In experiments on unstrained CaO (Fm-3m), the volume is 13.91 Å³/atom (diffraction). According to DFT (LDA), rock-salt CaO (Fm-3m) (+3% uniaxial strain along [110]) has a volume of 13.3 Å³/atom.
At the DFT (PBEsol) level, Zr3PdZn2 (P4/mmm, tetragonal) shows a volume of 17.9 Å³/atom.
At the SCAN level, MoRu4Al3 (P4/mmm, tetragonal) shows a volume of 13.5 Å³/atom.
At the r²SCAN+D3(BJ) level, Ti3SO5 (P31m, trigonal) shows a volume of 13.9 Å³/atom.
According to DFT (LDA), ScBiS2 (C2/c, monoclinic) (uniaxial strain ε = -2.4% along [010]) has a volume of 23.0 Å³/atom.
According to MS1, YNi4Sn (Cmmm, orthorhombic) has a volume of 14.9 Å³/atom.
Experiment gives TlPS3 (Immm) a volume of 24.65 Å³/atom (diffraction). According to SevenNet-0 (machine-learned potential), TlPS3 (Immm, orthorhombic) (remark: doubtful: it relaxed to a cell whose proportions differ from the given one's by over 8%) has a volume of 28.5 Å³/atom.
As measured, Ni2As2O7 (P1) at ambient pressure has a volume of 11.44 Å³/atom (295 K, diffraction). At the DFT (PBEsol) level, nickel diarsenate (Ni2As2O7) (C2/m, monoclinic) (under an applied pressure of 15 GPa) shows a volume of 10.4 Å³/atom.
At the SOGGA level, HfW5Ga2 (P-4m2, tetragonal) shows a volume of 15.6 Å³/atom.
As measured, CoPt3 (Pm-3m) has a volume of 14.06 Å³/atom (diffraction). According to PET-OMat-S (machine-learned potential), CoPt3 (Pm-3m, cubic) has a volume of 14.6 Å³/atom.
According to AM05, L21 MnCo2Al (-1.2% (111) biaxial strain) has a volume of 10.9 Å³/atom.
At the SevenNet-l3i5 (machine-learned potential) level, YBO2S (Cmc2_1, orthorhombic) shows a volume of 18.9 Å³/atom.